InGaB2N4 (R3m, #160) was studied in DFT-PBE, where its ρ equals 5.617 g/cc, its average nearest-neighbor distance equals 1.700 Å, its cell length a equals 2.986 Å, its cell parameter along the c axis equals 30.12 Å and its mean bond length between the B site and its 4 nearest neighbours equals 1.727 Å.
ferroelectric lithium tantalate (+1% uniaxial strain along [11-20]) was studied in DFT-PBE (remark: doubtful), where its hole effective mass (harmonic mean over directions) equals 2.251 m_e.
Ge3Si3N8 (Cc, #9) was studied in PBE+D3, where its computed bandgap energy equals 3.14 eV.
HfTaO4 (P-4m2, #115) was studied in DFT-PBE, where its electronic DOS in a window of about ±0.2 eV centered on the Fermi energy equals 0.684 states/eV per atom.
BaCaMg4P4 (P2/m) (+1% biaxial strain in the (100) plane) was studied in PBE+D3, where its computed bandgap energy equals 1.45 eV.
Within HSE06@PBE, YTaO4 (yttrium tantalate) (P21, #4) (+0.8% biaxial strain in the (001) plane) is found to have a computed minimum direct band gap of 5.173 eV. In the lab, unstrained YTaO4 (C2/c) shows a band gap of 5.0 eV (transmittance).
TiSn3Se8 (P-3m1, #164) (+1% uniaxial strain along [1-100]) was studied in PBE+D3(BJ), where its volume per atom equals 24.5 Å³/atom.
Hg2Cd2S3Se (P3m1) (-1.5% biaxial strain in the (11-20) plane) was studied in DFT (LDA), where its volume per atom equals 25.1 Å³/atom.
Within HSE06@PBE, an atomically thin sheet of WSe2 (tungsten diselenide) is found to have a computed bandgap energy of 2.22 eV.
Within DFT-PBEsol, gamma-copper iodide (F-43m, #216) is found to have a CBM effective mass of 0.14 m_e. When it is measured, the electron mass is 0.3 m_e (from emission band temperature shift, exciton-electron collision emission).
Within DFT-PBEsol, HfZrTiSiO8 (P2, #3) (+2% biaxial strain in the (100) plane, other dimensions held) is found to have an energy relative to the unstrained structure of 11.57 meV per atom and a half-trace of the in-plane stress tensor (compression negative) of 7.855 GPa.
Mn2Ni2Nb2O9 (P-3c1, #165) was studied in PBE+U, where its magnetic moment per atom equals 0.00 μ_B/atom.
Bi2OTe2 (P4/nmm, #129) was studied in r2SCAN+D3(BJ), where its ρ equals 8.159 g/cc, its average nearest-neighbor distance equals 2.717 Å, its cell length a equals 4.197 Å, its cell parameter along the c axis equals 15.92 Å and its mean first-shell distance at the Te site equals 3.027 Å.
Within MACE-MPA-0+D3(BJ) (machine-learned potential), Mo2S3Se (R3m, #160) (-2% biaxial strain in the (0001) plane) is found to have a volume per atom of 17.7 Å³/atom.
Within MACE-MPA-0 (machine-learned potential), YLaAl2O6 (R3, #146) is found to have a volume per atom of 12.0 Å³/atom.
Within PET-OMAD-S (machine-learned potential), Zn5S4Se (R3m, #160) is found to have a bulk elastic modulus of 72 GPa.
2H-silicon carbide (P63mc, #186) (started as wurtzite) was studied in DFT-r2SCAN, where its relative energy vs. the C2 polymorph equals -815.2 meV per atom.
Within DFT-PBE, Sr2Pt5Mg5 (Amm2, #38) (remark: doubtful: it includes the strain energy of another functional's geometry) is found to have a ΔHf of -0.59 eV per atom.
Within SCAN, Zn3Sb2 (Pn-3m) is found to have a computed bandgap energy of 0.00 eV.
cristobalite-type boron phosphate (I-4, #82) (-1% biaxial strain in the (001) plane) was studied in PET-OMat-S (machine-learned potential), where its volume per atom equals 10.8 Å³/atom. Experimentally, unstrained BPO4 (I-4) has a volume of 10.38 Å³/atom (diffraction).
Within DFT-HSE06, an atomically thin sheet of GeSc2Se4 (-1.5% biaxial strain in its plane) (remark: doubtful) is found to have an ionization potential of 5.37 eV.
perovskite barium stannate was studied in DFT-PBE, where its volume per atom equals 15.1 Å³/atom. As measured, BaSnO3 (Pm-3m) has a volume of 13.87 Å³/atom (diffraction).
Within DFT (LDA), MoVS2Se2 (P-6m2) is found to have a magnetic moment per atom of 0.00 μ_B/atom.
In2AlP2As (P3m1, #156) was studied in DFT-r2SCAN, where its Voigt–Reuss–Hill shear modulus equals 36.45 GPa, its polycrystalline Young's modulus (Hill) equals 93.28 GPa, its c11 equals 125.6 GPa, its c12 equals 45.48 GPa and its c13 equals 38.30 GPa.